Computed values

o-TbMnO3 was studied in hybrid DFT (HSE06), where its high-frequency dielectric constant equals 4.97, its real part of the refractive index equals 2.23, its optical birefringence equals 0.085, its electronic zero-frequency reflectivity R(0) equals 0.145 and its electronic polarizability α_e equals 7.77 Å³ per formula unit. In experiments on it, the electronic permittivity is 5.5 (orthorhombic perovskite, single crystal, along b, fit to infrared reflectivity). Bi6O8S [R-3] was studied in DFT (r2SCAN), where its average Bi vibrational frequency ω_av equals 101 1/cm, its average O vibrational frequency ω_av equals 368 1/cm and its average S vibrational frequency ω_av equals 157 1/cm. Within PBEsol + SOC, Ca2Au6Ge3 [P-62m] is found to have a T_c assuming an effective Coulomb repulsion μ* of 0.10 of 2.2 K and a T_c assuming an effective Coulomb repulsion μ* of 0.16 of 1.1 K. Within DFT (r2SCAN), KNaAl2O(AsO4)2 [Pnma] (evaluated at temperature T = 300 K) is found to have a lattice thermal conductivity of 1.1 W/(m K), a monoisotopic lattice thermal conductivity of 1.2 W/(m K), a lattice contribution to the thermal conductivity with 100 nm grains of 1.1 W/(m K), a lattice contribution to the thermal diffusivity of 0.49 mm²/s, a constant-volume heat capacity of 2.30 MJ/(m³ K) and a heat-capacity-weighted anharmonic linewidth-to-frequency ratio in percent of 7.0. Within DFT (r2SCAN), YWN3 [Cmcm] (evaluated at temperature T = 600 K) is found to have a κ_L ∥ a (within one 100 nm grain) of 8.5 W/(m K), a κ_L ∥ b (within one 100 nm grain) of 2.4 W/(m K) and an intragrain lattice thermal conductivity along c for a grain size of 100 nm of 5.0 W/(m K). Within r2SCAN + SOC, positive charge carriers (holes) in ZnTa2O6 [C2/m] is found to have a peak τ-scaled power factor σS²/τ at 300 K of 19 ×10¹⁰ W/(m K² s), a peak τ-scaled power factor σS²/τ at 600 K of 34 ×10¹⁰ W/(m K² s) and a peak τ-scaled power factor σS²/τ at 900 K of 40 ×10¹⁰ W/(m K² s). Electrons as charge carriers in chalcopyrite Ga0.5Al0.5As was studied in HSE06 + SOC, where its Seebeck coefficient at 300 K and a carrier concentration of 1e+18 cm⁻³ equals -491 μV K⁻¹, its Seebeck coefficient at 300 K and a carrier concentration of 1e+19 cm⁻³ equals -296 μV K⁻¹, its Seebeck coefficient at 300 K and a carrier concentration of 1e+20 cm⁻³ equals -125 μV K⁻¹ and its Seebeck coefficient at 300 K and a carrier concentration of 1e+21 cm⁻³ equals -47 μV K⁻¹. Within DFT (r2SCAN), La5AgPb3 [P63/mcm] (remark: has imaginary modes; without LO-TO splitting) is found to have a maximum zone-center phonon frequency (no LO-TO splitting) of 116 1/cm.